- beta-Si3N4: DFT-PBEsol lattice parameter a 7.625 Å, lattice parameter c 2.910 Å, mass density 3.179 g cm⁻³, average nearest-neighbor distance ⟨d_NN⟩ 1.736 Å, shortest Si nearest-neighbour distance 1.733 Å, first-shell Si bond distance (max.) 1.741 Å; vs measured: a = 7.601, c = 2.906 Å (200 K, diffraction), density 3170 kg/m³ (β)
- FeTaSe4, sheet, +3.6% uniaxial strain along a shortest lattice vector, other dimensions held: DFT (r2SCAN) calculated energy gap 0.00 eV
- rhombohedral Li2SbVO6 (R-3, no. 148): DFT-PBEsol effective mass of electrons 1.20 m0
- BaMg2P2 (P-3m1): DFT-PBEsol lattice parameter a 4.342 Å, lattice parameter c 7.501 Å, mass density 3.362 g cm⁻³, average nearest-neighbor distance ⟨d_NN⟩ 2.745 Å, shortest Ba nearest-neighbour distance 3.239 Å, first-shell Ba bond distance (max.) 3.239 Å; vs measured: a = 4.367 Å (powder, Guinier X-ray diffraction)
- tetragonal ordered InP0.25Sb0.75 (P-4m2, no. 115): DFT (LDA) K_0 51 GPa
- Sn3Ge4SeTe6 (Cm): PET-MAD-S 1.6 (machine-learned potential) K_0 28 GPa
- tetragonal ordered BaZr0.5Ti0.5O3 (P4/mmm, no. 123), +3% [110] uniaxial strain: revTPSS V/N 14.1 Å³ per atom
- orthorhombic RuFeCSe (Pmn21, no. 31), same cell size and shape as RuFeCS: DFT-PBEsol average nearest-neighbor distance ⟨d_NN⟩ 2.134 Å, average of the 6 shortest interatomic distances from the Se site 2.368 Å
- monoclinic ordered Zn0.5Cd0.5In2Se4 (C2, no. 5): DFT (r2SCAN) calculated minimum direct band gap 1.434 eV
- Pt4SiGe3 (Pm): PET-OMat-S (machine-learned potential) frequency of the lowest Γ-point optical mode (negative values denote imaginary frequencies) 34.81 cm^-1
- orthorhombic Ag2CuSn intermetallic (Pmn21, no. 31): DFT-PBEsol DOS within ~0.2 eV of E_F 0.270 states/eV per atom
- MgHg4S5 (I-4m2), on the lattice of CdHg4S5: DFT (r2SCAN) K_0 53 GPa
- Cd3S2Te (P3m1): DFT-PBE (remark: without LO-TO splitting) ω_max(Γ) 272 cm^-1
- triclinic Sc2Nb2AuAg intermetallic (P-1, no. 2), P-1 site ordering: DFT-PBE enthalpy of formation -0.12 eV atom⁻¹
- monoclinic InHgAsS3 (Cc, no. 9), biaxially strained by +1.5% in the (001) plane: DFT-PBEsol harmonic mean of the directional hole effective masses 0.538 m0
- trigonal Rb2LiRhBr6 (rubidium lithium rhodium bromide) (P-3m1, no. 164), same cell size and shape as Rb2LiRhCl6: HSE06@PBE calculated minimum direct band gap 2.704 eV